SevenNet-0 (machine-learned potential) predicts that Fe$_{8}$Mn$_{3}$Pt$_{2}$Ni$_{3}$ (#38) (remark: doubtful: it relaxed to a cell whose proportions differ from the given one's by over 8%) has a bulk modulus of 142 GPa.
GLLB-SC predicts that ordered Ga$_{0.625}$Al$_{0.375}$Se$_{0.625}$S$_{0.375}$ (#156) (under an applied pressure of 4.5 GPa) has a theoretical smallest direct gap of 2.275 eV.
SevenNet-l3i5 (machine-learned potential) predicts that Ag$_{2}$TlNbO$_{4}$ (#121) has a formation energy of -1.24 eV/atom.
MS2 gives Mg$_{2}$RuH$_{6}$ (#225) (under an applied pressure of 6 GPa) a volume of 7.4 Å³/atom.
SOGGA gives FeRh2In (Pm-3m) a net magnetic moment of 1.05 μB/atom.
HSE06 predicts that Zn$_{6}$N (#162) (in the Cr$_{6}$N lattice) has a density of states within about 0.2 eV of the Fermi level of 0.305 states/eV per atom.
HSE06 gives Ti2FePdSb2 (I-42d) (at 10 GPa) a theoretical band gap of 1.23 eV.
SevenNet-0 (machine-learned potential) predicts that MnNi$_{6}$Ga (#123) (uniaxially strained by -1.6% along [001]) has a volume of 11.2 Å³/atom.
HSE06+D3(BJ) predicts that InTe$_{2}$ (#205) has a theoretical band gap of 0.00 eV.
PBEsol gives HfCr$_{4}$Zn$_{3}$ (#123) (remark: not the ground state; without LO-TO splitting) a highest zone-center phonon frequency of 231 cm-1.
optB88-vdW gives InB$_{4}$N$_{2}$P$_{3}$ (#160) a density of states within about 0.2 eV of the Fermi level of 0.120 states/eV per atom.
SG4 predicts that CdSnAsP (Ama2) (C2 order with 58% unlike pairs) (remark: doubtful: it includes the strain energy of another functional's geometry) has a formation energy of -0.03 eV/atom.
HSEsol predicts that BaAl$_{2}$In$_{2}$O$_{7}$ (#176) (under an applied pressure of 4.5 GPa) has a theoretical band gap of 4.97 eV.
HSE06 predicts that Cd$_{3}$N$_{2}$ (#167) has a theoretical band gap of 0.00 eV.
HSE06 gives In$_{6}$WO$_{12}$ (#148) a theoretical smallest direct gap of 3.775 eV.
r2SCAN predicts that Ta2Mo3 (I4/mmm) has a volume of 16.4 Å³/atom.
r2SCAN+rVV10 predicts that YNi2 (Fd-3m) has a density of states within about 0.2 eV of the Fermi level of 0.473 states/eV per atom.
PET-MAD-S 1.6 (machine-learned potential) gives CuIn2BiSe2 (I-4m2) a bulk modulus of 49 GPa.
TASK gives SnVMoS$_{6}$ (#156) (under an applied pressure of 1 GPa) a net magnetic moment of 0.12 μB/atom.
PBEsol predicts that Hf$_{2}$TiMoN$_{2}$ (#38) has a lowest optical phonon at the zone centre (negative if imaginary) of -30.33 cm⁻¹.
HSE06 predicts that Mg$_{2}$LaTaO$_{6}$ (#148) (under an applied pressure of 5 GPa) has an onset of strong absorption (10 per μm) of 6.111 eV, a reflectance at 589 nm of 10.52 %, a refractive index at 589 nm of 1.960, an extinction coefficient at 589 nm of 0.000, a refractive index at 193 nm of 3.045 and an extinction coefficient at 193 nm of 0.825.
r2SCAN gives EuMg$_{5}$ (#191) a volume of 27.0 Å³/atom. In experiments on EuMg5 (P63/mmc), the volume is 28.07 Å³/atom (diffraction).
PBEsol gives Mn$_{2}$Fe$_{3}$Pt$_{3}$ (#160) (remark: doubtful: the run may have ended in a false, metastable or unconverged electronic or spin state) a formation energy of 0.03 eV/atom.
PET-OMat-S (machine-learned potential) predicts that Pb$_{2}$CdSnTe$_{4}$ (#66) (uniaxially strained by -0.8% along [100]) has a volume of 33.0 Å³/atom.